tetragonal La2Zn in #139 by PBEsol → E_form -0.2 eV atom⁻¹
tetragonal B2Hf2W in #127 by r2SCAN → ρ_calc 14.01 g/cm³, energy relative to the most stable decomposition products 84 meV/atom, crystal binding energy relative to isolated atoms 7.22 eV atom⁻¹, electronic DOS g(EF) 0.41 per eV per atom
monoclinic Cl12I8Sn3 in #5 by r2SCAN+rVV10 → E_form -0.7 eV atom⁻¹
rhombohedral Ba2O7Si2Tl2 in #166 by r2SCAN → r2SCAN-calculated ε_inf 3.29
orthorhombic niobium dioxychloride (NbO2Cl) in #62 by r2SCAN+rVV10 → ρ_calc 4.19 g/cm³, energy relative to the most stable decomposition products 11 meV/atom, crystal binding energy relative to isolated atoms 5.97 eV atom⁻¹
tetragonal As2Mg2Zn in #137 by HSE06 → mean atomic volume 22 Å^3/atom
Ca4Yb in P63/mmc by r2SCAN+rVV10 → E_form 0.0 eV atom⁻¹
hexagonal Ru3Y5 in #193 by r2SCAN, from the Fermi surface → average plasma frequency 2.68 eV
β-AuSe in C2/m by r2SCAN → rms Fermi velocity 4.15 10⁵ m/s, maximum-to-median ratio of the three plasma frequency components, calculated with r2SCAN 1.1
trigonal ordered LiI0.5Cl0.5 in #156 by HSE06 → theoretical band-gap energy 5.0 eV
Zr2Te3Cl8 in C2 by HSE06 with spin-orbit coupling → difference between the minimum direct gap and the fundamental gap (HSE06+SOC) 0.10 eV, ΔE_valley (VBM, HSE06) 436 meV
orthorhombic magnesium scandium selenide (MgSc2Se4) in #65 by HSE06+D3 → theoretical band-gap energy 0.5 eV [observed: MgSc2Se4 (Fd-3m): optical gap 2.3 eV (a weak edge, below a stronger one near 2.8 eV, at 295 K, from a Tauc plot of absorption, on a powder)]
BSeZr2 MAX phase by r2SCAN → mean atomic volume 18 Å^3/atom
KCaI3 in R3c, carriers: both by HSE06 with spin-orbit coupling where it matters → effective mass of electrons 0.33 mₑ
tetragonal AsSiTe2Zr2 in #115 by r2SCAN → electron-phonon resistivity at room temperature along the direction of highest conductivity 12.34 μΩ-cm
LiAg2Al in Fm-3m by isotropic Eliashberg theory in r2SCAN → superconducting critical temperature Tc from the isotropic Eliashberg equations 0.0 K